First-principles data

1. BiSbSeTe2 (R3m, No. 160): revPBE+D3(BJ) heat of formation -0.27 eV/atom
2. GeCSi3 (Cm, No. 8): GGA-PBEsol (remark: doubtful: the cell and its end members may not have kept one structure) Ge2Si3–C2Si3 mixing energy (Cm endmembers as reference) -12.38 meV atom⁻¹
3. ordered GaSe0.5S0.5 (R3m, No. 160), 2D sheet, 2 monolayers: DFT-LDA theoretical band gap Eg 1.50 eV
4. CsCaH3 (R-3m, No. 166), Vac_H (q = 0) center, -1% biaxial strain in the (111) plane of the ordered structure, 45-atom supercell: DFT-LDA total magnetic moment per cell 1 Bohr magnetons, maximum site-projected spin moment 0.032 Bohr magnetons
5. Cu2AlBSe4 (I-4, No. 82): PBE+D3(BJ) (remark: doubtful: it includes the strain energy of another functional's geometry) CuBSe2–CuAlSe2 mixing energy (I-42d endmembers as reference) 12.03 meV atom⁻¹
6. ordered Zr0.5Ti0.5Si2 (Amm2, No. 38), (010) face, t_film = 3.6 Å: DFT-LDA mean nearest-neighbor separation 2.422 angstrom, vertical distance between the film's topmost and bottommost nuclei 2.836 angstrom, separation of the closest pair of atoms 2.347 angstrom
7. CuPt-ordered InGaAs2 (R3m), (11-20) surface, 12.5 Å film: PBE+D3(BJ) (remark: doubtful: it includes the strain energy of another functional's geometry) γ_surf 0.68 J m⁻²
8. LiAgSnSbAs (Pmm2, No. 25): WC electronic density of states near the Fermi level (within about 0.4 eV) 0.218 states/eV per atom
9. RbBe2BO3F2 (R32): PBE+D3(BJ) theoretical largest energy gap near the Fermi level 5.945 eV, theoretical E_LUMO − E_HOMO 5.945 eV; vs measured: optical gap 8.18 eV (UV absorption edge)
10. Zr3TiN4 (P4/mmm), neutral Zr vacancy (site 1 of 2), under +0.75% of biaxial strain in the (001) plane, 32-atom cell: GGA-PBE electronic density of states near the Fermi level (within about 0.4 eV) 0.364 states/eV per atom
11. Rb3Cr2Cl9 (P63/mmc, No. 194): HSEsol theoretical largest energy gap near the Fermi level 3.904 eV, theoretical E_LUMO − E_HOMO 3.904 eV, maximum site-projected spin moment 2.678 Bohr magnetons
12. BiInSb2Te6 (Cm, No. 8): PBE+D3(BJ) length of lattice vector a 20.09 angstrom, b-axis length 4.310 angstrom, unit cell dimension c 7.384 angstrom, calculated density 6.984 g cm⁻³, mean nearest-neighbor separation 3.004 angstrom, β (conventional cell) 97.52 °
13. orthorhombic MgSiN2 (Pna21, No. 33): HSE06@PBE theoretical direct band gap 5.778 eV; vs measured: MgSiN2 (Pna21): smallest direct gap 6.35 eV (film, optical transmittance)
14. TaWMoSi6 (Fmm2), (100) surface, 9.1 Å film: PET-MAD-S 1.6 (machine-learned potential) γ_surf 2.20 J m⁻²
15. GdLi (Pm-3m, No. 221): GGA-PBEsol atomic volume 25.0 Å^3/atom
16. ε-GaSe, 2D sheet, layer count 1: SevenNet-0+D3(BJ) (machine-learned potential) cleavage energy 0.31 J m⁻²
17. HfZr2N3 (P21/m, No. 11), Vac_N (q = 0) center (next to 2 Hf and 4 Zr), 24-atom cell, μi = μi(pure element): MACE-MPA-0 (machine-learned potential) formation energy 3.07 eV
18. HfZrS4 (I-4m2), (100) surface, 5.1 Å film: GGA-PBE γ_surf 0.21 J m⁻²
19. Ge9Sn2Si (Cm, No. 8): r2SCAN meta-GGA Ge3Si–Ge3Sn mixing energy (Cm endmembers as reference) 6.347 meV atom⁻¹
20. hcp Al: GGA-PBEsol length of lattice vector a 2.840 angstrom, unit cell dimension c 4.671 angstrom
21. ScAl2GaO6 (R3, No. 146), Sc_Ga (q = 0) center, 40-atom cell, μi = μi(pure element): PET-OMat-S (machine-learned potential) formation energy -4.07 eV
22. rutile SnO2, Vac_O (q = 0) center, calculated in a cell of 24 atoms: GGA-PBEsol mean outward relaxation of the nearest neighbours around the defect -0.060 angstrom, largest displacement magnitude among host-lattice atoms 0.076 angstrom
23. ZnSnBi2 (R3m, No. 160), (11-20) face, t_film = 4.7 Å: GGA-PBE mean nearest-neighbor separation 2.794 angstrom, vertical distance between the film's topmost and bottommost nuclei 3.238 angstrom, separation of the closest pair of atoms 2.727 angstrom
24. GaSc2AlO6 (R3): GGA-PBEsol GaAl3O6–GaSc3O6 mixing energy (R3 endmembers as reference) 16.24 meV atom⁻¹
25. YSc2In2N5 (Imm2): DFT-LDA theoretical direct band gap 0.908 eV
26. TiS (P-6m2, No. 187): WC (remark: doubtful) electronic density of states near the Fermi level (within about 0.2 eV) 0.191 states/eV per atom
27. SnSiO4 (P21/c), (010) surface, 9.1 Å film: GGA-PBEsol theoretical band gap Eg 1.96 eV
28. Ti2CN (R-3m, No. 166), (11-20) face, t_film = 4.5 Å: PET-OMat-S (machine-learned potential) γ_surf 3.26 J m⁻²
29. scheelite-type KO4I: HSE06@PBE theoretical E_LUMO − E_HOMO 4.070 eV
30. ordered Ge0.5Si0.5O2 (P21/c, No. 14): GGA-PBE hole effective mass mh* harmonically averaged over directions 1.379 mₑ
31. BiIr2NbS8 (Pmn21), sheet, 2 layers: PBE+D3(BJ) (remark: doubtful) CBM depth below vacuum 5.56 eV
32. Ta3Ge5Si (C2), (001) surface, 20.3 Å film: GGA-PBEsol electronic density of states near the Fermi level (within about 0.2 eV) 0.478 states/eV per atom